Formula  Space group  System  Theory  Mean atomic volume [Å³ per atom]  experimental value
hexagonal ZrO  P-62m  -  MACE-MPA-0 (machine-learned potential)  13.1  ZrO (Fm-3m): volume = 12.33 Å³/atom (diffraction)
MoPt₇  I4/mmm, No. 139  -  r2SCAN  15.3  -
Pb2Zn5S5Se2  R3m  -  PET-OMat-S (machine-learned potential)  24.9  -
C₁₂H₁₂CrO₆  R3, No. 146  external pressure of 1 GPa  rVV10  9.1  C12H12CrO6 (R3) at ambient pressure: volume = 10.30 Å³/atom (293 K, diffraction)
HfPtNi₂Al₄  R3m, No. 160  -  SevenNet-0 (machine-learned potential)  14.7  -
HoNi9Si2  I41/amd  -  PBE  12.2  -
CeCu₂Si₂  I4/mmm, No. 139  -  LDA  15.4  volume = 16.59 Å³/atom (198 K, diffraction)
K₂SnSeTe  P2₁/m, No. 11  +2.25% [010] uniaxial strain  PET-OMAD-S (machine-learned potential)  38.8  -
WRu₂Pt  Amm2, No. 38  biaxial ε_∥ = -3%, (001) plane  PBEsol  13.9  -
Ga₃Al₂PSb₄  R3m, No. 160  -3.6% [11-20] uniaxial strain  PBEsol  26.6  -
Sr2SnO4  P21/c  -  MACE-MPA-0 (machine-learned potential)  17.0  -
TaCoNi₂  Amm2, No. 38  -  EAM (force field)  12.0  -
ordered Hf₀.₅Zr₀.₅B  P4/mmm, No. 123  -  vdW-DF-C09  14.2  -
Ru₂CoAl₄  P4/mmm, No. 123  -  PBEsol  14.0  -
ordered In₀.₅Al₀.₅Te  Cm, No. 8  -1.5% [100] uniaxial strain  HSE06  32.4  -
Mn₃Sn₂Se₂  R-3m, No. 166  spin polarization neglected  PBEsol  16.4  -